DFT results

| crystal | symmetry | system | functional | result | experiment |
|---|---|---|---|---|---|
| orpiment (arsenic trisulfide) | - | ε_[001] = -1.2%, uniaxial | rev-vdW-DF2 | atomic volume 23 Å³ per atom | unstrained As2S3 (P21/c): volume 23.38 Å³/atom (diffraction) |
| Ta$_{5}$Pb$_{2}$C$_{3}$ | R-3m | - | PBEsol | near-Fermi-level density of states (DOS, window half-width ≈ 0.2 eV) 0.458 states/eV per atom | - |
| CsLaCdSe$_{3}$ | Cmcm | - | HSE06 | calculated minimum direct band gap 3.087 eV | - |
| scandium nitride | P-6m2 | - | MS2 | atomic volume 12 Å³ per atom | ScN (Fm-3m): volume 11.46 Å³/atom (diffraction) |